| Compound | Symmetry | Case | Theory | Remark | Calculated minimum vertical band gap [eV] | experiment |
|---|---|---|---|---|---|---|
| MgSiN₂ | P3m1 | - | B3LYP | - | 3.326 | MgSiN2 (Pna21): smallest direct gap = 6.35 eV (film, optical transmittance) |
| Al₃P₂As | P3m1 | - | PBE0@PBE | - | 3.836 | - |
| In2AlGaP3As | Cm | - | HSE06+D3(BJ)-ATM | - | 1.657 | - |
| BN | F-43m | - | HSE06 hybrid DFT | - | 10.61 | BN (hexagonal (h-BN), P63/mmc): smallest direct gap = 6.45 eV (film, doped, 300 K, photocurrent excitation spectroscopy) |
| Bi₆Te₅Se | P3m1 | under uniaxial strain of +2% in the [11̄00] direction | HSE06@PBE | doubtful: the gap is so narrow that the bands may be crossed or inverted | 0.154 | - |
| Cd₄SbB₃O₁₀ | Cm | -3% biaxial (010) strain at constant perpendicular cell length | HSE06@PBE | - | 3.962 | - |
| TiSnS₂Se₂ | - | two-dimensional structure, cell parameters taken from HfSnS₂Se₂ | HSE03 | - | 1.243 | - |
| Mg₂Zn₃O₅ | Imm2 | biaxially strained by +1% in the (001) plane | DFT-LDA | - | 1.607 | Zn0.6Mg0.4O (alloy, wurtzite, P63mc): optical gap = 4.35 eV (film, 298 K, direct-gap plot, excitonic edge, barrier layer, optical transmittance) |
| GeCSi2O8 | P3 | at 10 GPa | PBEsol+D3(BJ) | - | 4.490 | - |
| CaIn₂SbP | P6₃mc | - | LAK | - | 0.545 | - |
| PbAl₂HfO₆ | Imm2 | - | HSE06@PBE | - | 4.653 | - |
| SiSn | F4̄3m | - | PBE0 | - | 2.008 | - |
| Mo2S2SeTe | - | sheet | RPBE | - | 1.430 | - |
| In₄Al₂B₂Sb₃As₅ | C2 | - | HSE06 hybrid DFT | - | 0.564 | - |
| InAlO₃ | R3m | biaxially strained by -0.75% in the (101̄0) plane | DFT (PBEsol) | - | 2.313 | - |
| ScInN2 | R-3m | +2% biaxial strain in the (0001) plane | GW (G0W0@PBE) | - | 2.602 | - |
| ScIn₂GaO₆ | R3 | biaxially strained by -3.6% in the (0001) plane | AM05 | - | 2.415 | - |
| In₆TeSSe₄ | - | two-dimensional structure | HSE06@PBE | - | 2.171 | - |
| HgTe | P3₂21 | - | r2SCAN meta-GGA | - | 0.788 | HgTe (F-43m): band gap = 0 eV (a semimetal, at an unstated temperature) |
| Mg₂Cd₄S₃Se₃ | P3m1 | 6 GPa | DFT-LDA | - | 0.968 | - |
| NaHSeO₄ | P2₁/c | +2.4% axial strain along [001] at fixed cross-section | DFT (PBE) | - | 3.564 | - |
| Cs₂CuScCl₆ | P3̄m1 | - | B3LYP | - | 3.848 | - |
| SnO | Pmn2₁ | biaxially strained by +1.2% in the (010) plane | HSE06@PBE | - | 2.853 | unstrained SnO (P4/nmm): smallest direct gap = 2.27 eV |
| HfPtS4 | - | sheet, +1% biaxial strain in its plane | HSE03 | - | 1.963 | - |
| In₆NAs₅ | P3m1 | - | B3LYP | doubtful: the run may have ended in a false, metastable or unconverged electronic or spin state | 0.465 | - |
| SnPbO₂ | Cm | - | rev-vdW-DF2 | - | 1.533 | - |
| CuTaS3 | Pnma | +2% biaxial strain in the (001) plane, other dimensions held | r²SCAN0 | - | 2.170 | unstrained CuTaS3 (Pnma): band gap = 1.24 eV (photoluminescence) |
| Ca₆PBiCl₆ | P4/mmm | - | HSE06@PBE | - | 2.729 | - |
| SnPbSi₆ | P4̄2m | - | r²SCANh | - | 0.325 | - |
| NaYSe₂ | R3̄m | cell parameters taken from NaYS₂ | PBE0@PBE | - | 4.312 | - |
| LiAlO₂ | I4/mmm | 8 GPa | HSE06 hybrid DFT | - | 4.712 | - |
| GeSiO4 | C2221 | +1% biaxial strain in the (001) plane | revPBE+D3 | - | 3.972 | - |